Calculated properties

PBE+D3 run on K1 Sb1 Se2 [#2] finished: cell length a = 6.387 Å, length of lattice vector b = 6.377 Å, c = 12.420 Å, lattice angle α = 99.55 °, angle β between lattice vectors a and c = 99.35 °, angle between the a and b axes = 102.86 °
HSEsol run on columbite NiNb2O6 finished: magnetic moment = 0.22 Bohr magnetons per atom
RPA run on B2 ZrRu [Pm-3m], on the r2SCAN structure (remark: from hcp Zr) finished: heat of formation = -0.69 eV/atom [observed: formation enthalpy -137 kJ/mol (calorimetry)]
r²SCANh run on strontianite (SrCO3) finished: theoretical VBM–CBM gap = 6.15 eV
HSE06 run on Gd1 In3 [#221] finished: volume = 25.1 Å3/atom
B3LYP run on rock-salt CsH finished: cell length a = 6.520 Å [observed: a = 6.38 Å (NaCl type (B1))]
PBE0 run on Ag1 Se2 Tl1 [#162] finished: theoretical VBM–CBM gap = 0.00 eV [observed: Ag1 Se2 Tl1 (phase not stated): band gap 0.7 eV]
HSEsol run on type-II clathrate Na3Si17 finished: volume = 19.6 Å3/atom